DFT-r2SCAN predicts that Bi_Ge in stannite Cu2GeS4Zn (on 1 of 4 sublattice sites) has a lattice parameter a of 5.335 Å, a cell parameter along the c axis of 10.76 Å, a mean distance between the dopant and its 4 nearest neighbours of 2.607 Å and a ΔV_atom/V_atom of 3.345 %.
DFT-HSE06 predicts that Ga13Pb2Al10N25 (gallium lead aluminum nitride) (space group P1) (short dopant–dopant distance) has a lattice parameter a of 7.760 Å, a cell length b of 9.570 Å, a cell parameter along the c axis of 9.590 Å and a shortest Pb–Pb distance of 3.062 Å.
DFT-r2SCAN predicts that D019 Co3Pt has a lattice parameter a of 5.193 Å, a cell parameter along the c axis of 4.109 Å, a theoretical density of 12.87 g cm⁻³, a mean NN distance of 2.481 Å and a min. internuclear distance of 2.443 Å.
DFT-r2SCAN predicts that Pb_Ag in Ag2IrF6 (silver iridium fluoride) (space group P-31m) (16.7% Pb doping) has a lattice parameter a of 5.557 Å, a cell parameter along the c axis of 4.973 Å, a mean distance between the dopant and its 6 nearest neighbours of 2.455 Å and a ΔV_atom/V_atom of 0.530 %.
DFT-r2SCAN gives C4Ge2Si5Sn (space group Pm) a lattice parameter a of 6.091 Å, a cell length b of 3.240 Å and a cell parameter along the c axis of 8.543 Å.
DFT-HSE06 gives Ir_Si (4-fold site) in BaO9Si4 (space group P-6c2) (on 1 of 8 sublattice sites) a lattice parameter a of 6.467 Å, a cell parameter along the c axis of 9.541 Å, a mean distance between the dopant and its 4 nearest neighbours of 1.928 Å and a ΔV_atom/V_atom of 2.391 %.
DFT-r2SCAN predicts that Cr2Ta2C3 (chromium tantalum carbide) (space group P-1) has a lattice parameter a of 3.019 Å, a cell length b of 5.147 Å and a cell parameter along the c axis of 5.381 Å.
DFT-r2SCAN predicts that Mn_Co in CoNiAs (cobalt nickel arsenide) (space group F-43m) (on 1 of 8 sublattice sites) has a lattice parameter a of 5.371 Å, a mean distance between the dopant and its 4 nearest neighbours of 2.309 Å and a ΔV_atom/V_atom of 0.205 %.
DFT-r2SCAN gives AsSb3Sc6Se2 (space group C2/m) a lattice parameter a of 6.935 Å, a cell length b of 12.00 Å, a cell parameter along the c axis of 6.986 Å, a theoretical density of 5.253 g cm⁻³, a mean NN distance of 2.784 Å and a conventional unit cell angle β of 109.3 deg.
DFT-r2SCAN gives chalcopyrite BCuSe2 a lattice parameter a of 5.292 Å and a cell parameter along the c axis of 9.666 Å.
DFT-r2SCAN predicts that Ag_Fe in L12 Fe3Ga (on 1 of 24 sublattice sites) has a lattice parameter a of 3.667 Å, a mean distance between the dopant and its 12 nearest neighbours of 2.650 Å and a ΔV_atom/V_atom of 2.076 %.
r2SCAN+rVV10 predicts that Ga_Sn in GeS2Se2Sn (space group P21/m) (on 1 of 4 sublattice sites) has a lattice parameter a of 6.227 Å, a cell length b of 3.579 Å, a cell parameter along the c axis of 12.18 Å, a mean distance between the dopant and its 6 nearest neighbours of 2.551 Å and a ΔV_atom/V_atom of -1.856 %.
DFT-PBEsol gives MgHgSeTe (space group Pmm2) a lattice parameter a of 4.451 Å, a cell length b of 4.472 Å and a cell parameter along the c axis of 6.151 Å.
DFT-HSE06 gives In2Al2AsSb3 (space group P1) a lattice parameter a of 4.399 Å, a cell length b of 7.639 Å and a cell parameter along the c axis of 7.651 Å.
r2SCAN+rVV10 gives Cl substituting for S (site 3 of 6) in Ge3Bi2S6 (space group Cm) (1 in 18) a lattice parameter a of 6.534 Å, a cell length b of 3.769 Å, a cell parameter along the c axis of 21.03 Å, a mean distance between the dopant and its 3 nearest neighbours of 2.862 Å and a ΔV_atom/V_atom of 1.874 %.
DFT-r2SCAN gives O_C in Sc2C (scandium carbide) (space group P-3m1) (on 1 of 9 sublattice sites) a lattice parameter a of 3.307 Å, a cell parameter along the c axis of 5.600 Å, a mean distance between the dopant and its 6 nearest neighbours of 2.284 Å and a ΔV_atom/V_atom of -2.018 %.
DFT-r2SCAN gives PtSi2 (platinum silicide) (space group Pnnm) a lattice parameter a of 5.622 Å, a cell length b of 6.044 Å, a cell parameter along the c axis of 2.823 Å, a theoretical density of 8.699 g cm⁻³, a mean NN distance of 2.391 Å and a min. internuclear distance of 2.357 Å.
DFT-PBEsol gives RbMnCl3 (rubidium manganese chloride) (space group Pm-3m) a lattice parameter a of 4.951 Å. Experimentally, RbMnCl3 (Pm-3m) has a = 5.058 Å (cubic perovskite, high-pressure phase quenched to ambient conditions).
DFT-r2SCAN predicts that Hg_Al (8-fold site) in Mn-Ir-Al compound MnIr2Al3 (space group P4/mmm) (on 1 of 12 sublattice sites) has a lattice parameter a of 2.963 Å, a cell parameter along the c axis of 9.511 Å, a mean distance between the dopant and its 8 nearest neighbours of 2.711 Å and a ΔV_atom/V_atom of 2.861 %.
DFT-r2SCAN predicts that As_Sn in NaCl-type SeSn (on 1 of 16 sublattice sites) (remark: doubtful: the cells may differ in a second way, such as a distortion that only some of them made, so their differences needn't come from the stated change) has a lattice parameter a of 6.062 Å, a mean distance between the dopant and its 6 nearest neighbours of 3.008 Å and a ΔV_atom/V_atom of 1.811 %.
DFT-r2SCAN gives Pb_Fe in FeF3 (iron fluoride) (space group I41/amd) (on 1 of 8 sublattice sites) a lattice parameter a of 7.438 Å and a cell parameter along the c axis of 10.57 Å.
DFT-r2SCAN predicts that YbH2O2Cl (space group P21/m) has a lattice parameter a of 6.178 Å, a cell length b of 3.550 Å, a cell parameter along the c axis of 6.616 Å, a theoretical density of 5.755 g cm⁻³, a mean NN distance of 1.445 Å and a conventional unit cell angle β of 105.3 deg. In experiments on YbH2O2Cl (P21/m), a = 6.173, b = 3.526, c = 6.541 Å (single crystal, 141 K, single-crystal X-ray diffraction, on the paper's own axes).
DFT-r2SCAN predicts that the Mg-Hf-Pt compound MgHfPt14 (space group P4/mmm) has a lattice parameter a of 5.544 Å and a cell parameter along the c axis of 8.064 Å.
DFT-r2SCAN predicts that AgInSe2 (silver indium selenide) (space group R-3m) has a lattice parameter a of 3.963 Å and a cell parameter along the c axis of 19.90 Å. Experimentally, it has a = 3.947, c = 19.884 Å (α-NaFeO2 type, 300 K, high-pressure phase, metastable at 1 bar).
DFT-r2SCAN predicts that S substituting for N (site 4 of 5) in Nb4V2CN5 (space group P3m1) (1 in 20) has a lattice parameter a of 2.951 Å, a cell parameter along the c axis of 16.35 Å, a mean distance between the dopant and its 7 nearest neighbours of 2.354 Å and a ΔV_atom/V_atom of 2.107 %.
DFT-r2SCAN gives PtNi2Ag3O6 (platinum nickel silver oxide) (space group C2/m) a lattice parameter a of 5.228 Å, a cell length b of 9.040 Å, a cell parameter along the c axis of 6.418 Å, a theoretical density of 8.324 g cm⁻³, a mean NN distance of 2.025 Å and a conventional unit cell angle β of 105.7 deg.
DFT-PBEsol predicts that P_O (site 1 of 2) in La2PbTiO6 (lanthanum lead titanium oxide) (space group R3) (on 1 of 24 sublattice sites) has a lattice parameter a of 5.940 Å, a cell parameter along the c axis of 15.48 Å, an average distance from the dopant site to its nearest neighbor of 2.337 Å and a ΔV_atom/V_atom of 3.580 %.
DFT-r2SCAN predicts that Pd_Cu in Au-Cu-In-Sn compound AuCu2InSn4 (space group P-3m1) (on 1 of 8 sublattice sites) has a lattice parameter a of 4.356 Å, a cell parameter along the c axis of 10.77 Å, a mean distance between the dopant and its 8 nearest neighbours of 2.766 Å and a ΔV_atom/V_atom of 0.404 %.
r2SCAN+D3(BJ) gives PtSe4 (space group P21/c) a lattice parameter a of 6.626 Å, a cell length b of 4.972 Å, a cell parameter along the c axis of 6.889 Å, a theoretical density of 7.481 g cm⁻³, a mean NN distance of 2.386 Å and a conventional unit cell angle β of 91.82 deg.
DFT-r2SCAN predicts that Ir_Co in Ti-Co-Ni-Zn compound TiCoNiZn (space group I-4m2) (on 1 of 8 sublattice sites) has a lattice parameter a of 3.897 Å, a cell parameter along the c axis of 6.434 Å, a mean distance between the dopant and its 12 nearest neighbours of 2.642 Å and a ΔV_atom/V_atom of 1.403 %.
DFT-r2SCAN gives Au_Zn in Pt-Cu-Zn compound Pt9CuZn2 (space group P4/mmm) (25% Au doping) a lattice parameter a of 3.907 Å, a cell parameter along the c axis of 11.67 Å, a mean distance between the dopant and its 12 nearest neighbours of 2.796 Å and a ΔV_atom/V_atom of 1.174 %.
DFT-r2SCAN predicts that I_Se (next to 2 Ca and 4 La) in CaLa3Se4 (calcium lanthanum selenide) (space group Cmmm) (on 1 of 16 sublattice sites) has a lattice parameter a of 8.659 Å, a cell length b of 12.19 Å, a cell parameter along the c axis of 4.279 Å, a mean distance between the dopant and its 6 nearest neighbours of 3.213 Å and a ΔV_atom/V_atom of 1.151 %.